Computed values

Crystal, Symmetry, Case, Method, Average volume per atom [A^3/atom], lab value
AlGa2Ni2, P-3m1, -, DFT-PBEsol, 13.4, -
LiNbO2, P63/mmc, -3% uniaxial strain along [11-20], DFT-PBEsol, 9.2, unstrained LiNbO2 (P63/mmc): volume = 9.66 Å³/atom (diffraction)
PtTi4, R-3m, -, PET-OMat-S (machine-learned potential), 16.2, -
SnHgAg2S2Se2, C2, -, MACE-MPA-0 (machine-learned potential), 27.3, -
Cu4AlTa, F-43m, -, DFT-HSE06, 13.4, -
Heusler SnRu2Hf, Fm-3m, -, PET-OMat-S (machine-learned potential), 16.7, -
Cu3WMg2, P4/mmm, -, WC, 14.3, -
NiCo3, Pm-3m, at p = 4.5 GPa, DFT-r2SCAN, 10.5, -